DFT results

| compound | symmetry | case | theory | result | measured |
|---|---|---|---|---|---|
| Pt2Si | I4/mmm, tetragonal | - | r2SCAN+rVV10 | magnetization M 0.00 μB per atom | - |
| K6CdTe4 | P63mc, hexagonal | - | r2SCAN+rVV10 | ρ 3.29 g/cm³; formation energy with respect to competing phases -29 meV per atom; atomisation energy per atom 2.69 eV per atom | - |
| ThPd2Be2 | I4/mmm, tetragonal | - | phonons alone in r2SCAN, at 300 K | electronic mean free path ℓ at room temperature calculated with r²SCAN 5.4 nm | - |
| Pb2CdSn2Te5 | R-3m, rhombohedral | - | hybrid DFT (HSE06) | calculated direct gap E_g^dir 0.78 eV | - |
| Mg13Zn5Te6O36 | P1, triclinic | - | DFT (r2SCAN) | magnetization M 0.00 μB per atom | - |
| RbPb(CO3)F | P-6m2, hexagonal | - | DFT (r2SCAN) | ρ 5.13 g/cm³; formation energy with respect to competing phases -26 meV per atom; atomisation energy per atom 4.87 eV per atom | - |
| PdGeSe | P213, cubic | - | r2SCAN+rVV10 | E_f -0.42 eV per atom | - |
| Mg3P2 | Ia-3, cubic | - | hybrid DFT (HSE06) | calculated direct gap E_g^dir 2.24 eV | band gap 1.6 eV (approximate value) |
| SrAs3 | C2/m, monoclinic | - | r2SCAN+rVV10 | plasmonic figure of merit −ε′/ε″ at 633 nm 0.00; reflectance at 633 nm 37 %; light transmittance τ_v of a layer of thickness 10 nm under daylight illumination 36 %; absolute reflectance anisotropy between polarizations at 633 nm 8 points | - |
| LaAgTiO4 | P4/nmm, tetragonal | - | DFT (r2SCAN) | E_f -2.81 eV per atom | - |
| Zr5BBi3 | P63/mcm, hexagonal | - | a learned potential, quasi-harmonic to first order, on a structure that the potential relaxed and DFT didn't | coefficient of linear thermal expansion parallel to c at room temperature (machine learning force field) 11.9 ppm/K | - |
| Ba2Rh3Au | R-3m, rhombohedral | - | r2SCAN+rVV10 | magnetization M 0.00 μB per atom | - |
| TlSbS2 | Pm, monoclinic | start: r²SCAN | G0W0 from r2SCAN | minimum direct band gap E_g (G0W0 on r2SCAN) 1.26 eV; lowest direct bandgap relative to the fundamental bandgap (one-shot GW from r2SCAN) 0.13 eV | TlSbS2 (P-1): smallest direct gap 1.69 eV (300 K, reflectivity) |
| YTh2Pd2 | R-3, rhombohedral | - | DFT (r2SCAN) | transport spin polarization (negative if minority spins dominate) -4 %; minimum plasma energy ħω_p over all directions 2.14 eV; maximum plasma frequency over all directions 2.18 eV; electron mean free path–resistivity product λρ_0 23.7 10⁻¹⁶ Ω m²; ρλ along the best axis 23.6 10⁻¹⁶ Ω m²; ρ_0λ along the worst transport axis 23.7 10⁻¹⁶ Ω m² | - |
| γ-Na2BeF4 | Pnma | - | DFT (r2SCAN) | E_f -3.25 eV per atom | - |
| Sn3O4 | P21/c, monoclinic | - | a calculation of effective masses (r2SCAN on HSE06's structure, without spin-orbit coupling) | smallest principal effective mass of holes 0.62 m_e; hole effective mass in the heaviest direction 8.18 m_e; energy separation between the highest and second-highest valence bands at the VBM k-point 0.68 eV; closest approach in energy of the next band to the lowest conduction band in the vicinity of the CBM 0.47 eV; minimum VB1–VB2 splitting over states near the VBM 0.09 eV; abs(E_c↑ − E_c↓) 0.00 eV | - |
| double perovskite Cs2AgInBr6 | Fm-3m, cubic | - | hybrid DFT (HSE06) | calculated band gap 1.28 eV | optical gap 2.36 eV (powder, diffuse reflectance) |
| Y8C6I9 | C2/m | - | r2SCAN+rVV10 | transport spin polarization (negative if minority spins dominate) 0.0 %; r.m.s. velocity on the Fermi surface 2.78 10⁵ m/s; minimum plasma energy ħω_p over all directions 0.25 eV; electron mean free path–resistivity product λρ_0 143.0 10⁻¹⁶ Ω m²; ρλ along the best axis 52.4 10⁻¹⁶ Ω m²; plasma frequency along the direction where it is highest 1.75 eV | - |
| KI2O5F | Pc, monoclinic | - | r2SCAN+rVV10 | V/N 17.6 Å3/atom | - |
| ZrRhSi | Pnma, orthorhombic | - | DFT (r2SCAN) | energy width of the hyperbolic regime 0.00 eV; C* 4; perceptual lightness L* 76; color coordinate a* 2; yellowness (b*) 3; lowest plasma energy E_p over electric-field directions 2.51 eV | - |
| hafnon (HfSiO4) | - | - | DFT (r2SCAN) | conduction-band effective mass 2.53 m_e | - |
| Hg3O2 | P-1, triclinic | - | rev-vdW-DF2 | magnetization M 0.00 μB per atom | - |
| LiBaCl3 | I4/mcm, tetragonal | - | DFT (r2SCAN) | ρ 3.52 g/cm³; formation energy with respect to competing phases 36 meV per atom; atomisation energy per atom 4.06 eV per atom | - |
| LiAuSn | P63/mmc | - | DFT (r2SCAN) | energy width of the hyperbolic regime 0.00 eV; C* 0.00; perceptual lightness L* 85; color coordinate a* 0.00; yellowness (b*) 0.00; lowest plasma energy E_p over electric-field directions 5.74 eV | - |